Simulation summary

AFQMC on the volume (with the RPA's size correction) gives AgAuO$_2$ (P2$_1$/c) an auxiliary-field QMC bulk modulus B of 73 GPa, a V$_0$ (AFQMC) of 14.28 Å³/atom and an AFQMC volume correction of -1.2 %.

AFQMC on the volume (with the RPA's size correction) predicts that AsIn$_4$P$_3$ (Amm2) has an auxiliary-field QMC bulk modulus B of 74.2 GPa, a V$_0$ (AFQMC) of 25.93 Å³/atom and an AFQMC volume correction of -1.8 %.

AFQMC on the volume (with the RPA's size correction and r2SCAN+rVV10's curve) predicts that Ga$_2$STe$_2$ (Imm2) has an auxiliary-field QMC bulk modulus B of 28.7 GPa and a V$_0$ (AFQMC) of 28.06 Å³/atom.

AFQMC on the volume (with the RPA's size correction) gives Na3OI (Pm-3m) an auxiliary-field QMC bulk modulus B of 31.9 GPa, a V$_0$ (AFQMC) of 20.44 Å³/atom and an AFQMC volume correction of 0.5 %.

AFQMC on the volume (with the RPA's size correction) gives half-Heusler LiPZn an auxiliary-field QMC bulk modulus B of 71.5 GPa, a V$_0$ (AFQMC) of 15.61 Å³/atom and an AFQMC volume correction of 1.9 %. In experiments on it, the volume is 16.08 Å³/atom (diffraction).

AFQMC on the volume (with the RPA's size correction) predicts that Ba$_3$O$_5$Sc$_2$Te (P4/mmm) has an auxiliary-field QMC bulk modulus B of 77.4 GPa, a V$_0$ (AFQMC) of 18.93 Å³/atom and an AFQMC volume correction of -0.7 %.

AFQMC on the volume (with the RPA's size correction) gives Al$_5$As$_2$PSe$_3$ (Pmm2) an auxiliary-field QMC bulk modulus B of 55.2 GPa, a V$_0$ (AFQMC) of 23.35 Å³/atom and an AFQMC volume correction of -1.0 %.

AFQMC on the volume (with the RPA's size correction) predicts that chalcopyrite CaGeN$_2$ has an auxiliary-field QMC bulk modulus B of 109.7 GPa, a V$_0$ (AFQMC) of 13.18 Å³/atom and an AFQMC volume correction of 0.3 %.

AFQMC on the volume (with the RPA's size correction) predicts that cubic perovskite O$_3$SiSr has an auxiliary-field QMC bulk modulus B of 219.7 GPa, a V$_0$ (AFQMC) of 9.76 Å³/atom and an AFQMC volume correction of -0.3 %. Experiment gives it a bulk modulus of 211 GPa (diamond-anvil cell P-V data). Experiment gives O3SiSr (C2/c) a volume of 14.87 Å³/atom (293 K, diffraction).

AFQMC on the volume (with the RPA's size correction) predicts that AlAsGaP (R3m) has an auxiliary-field QMC bulk modulus B of 85.4 GPa, a V$_0$ (AFQMC) of 21.51 Å³/atom and an AFQMC volume correction of -0.4 %.

AFQMC on the volume (with the RPA's size correction) predicts that Al$_2$CS (I$\bar{4}$2d) has an auxiliary-field QMC bulk modulus B of 118 GPa, a V$_0$ (AFQMC) of 15.25 Å³/atom and an AFQMC volume correction of 0.3 %.

AFQMC on the volume (with the RPA's size correction) gives ScAlCO (P63mc) an auxiliary-field QMC bulk modulus B of 190 GPa, a V$_0$ (AFQMC) of 11.60 Å³/atom and an AFQMC volume correction of 0.0 %. Measurements on ScAlCO (R-3m) find a volume of 11.55 Å³/atom (293 K, diffraction).

AFQMC on the volume (with the RPA's size correction) gives Na3OCl (Pm-3m) an auxiliary-field QMC bulk modulus B of 36.7 GPa, a V$_0$ (AFQMC) of 17.89 Å³/atom and an AFQMC volume correction of 0.4 %. As measured, Na3OCl (Pm-3m) has a volume of 18.18 Å³/atom (diffraction).

AFQMC on the volume (with the RPA's size correction) predicts that 3R-AgInO$_2$ has an auxiliary-field QMC bulk modulus B of 121.4 GPa, a V$_0$ (AFQMC) of 14.73 Å³/atom and an AFQMC volume correction of 1.1 %. In experiments on AgInO2 (R-3m), the volume is 14.63 Å³/atom (diffraction).

AFQMC on the volume (with the RPA's size correction) predicts that MgO$_6$Y$_2$Zr (P2$_1$/c) has an auxiliary-field QMC bulk modulus B of 152.8 GPa, a V$_0$ (AFQMC) of 12.16 Å³/atom and an AFQMC volume correction of -0.3 %.

AFQMC on the volume (with the RPA's size correction) predicts that tetragonal Cu2GaBSe4 (I-4, #82) has an auxiliary-field QMC bulk modulus B of 86.1 GPa, a V$_0$ (AFQMC) of 19.14 Å³/atom and an AFQMC volume correction of -0.8 %.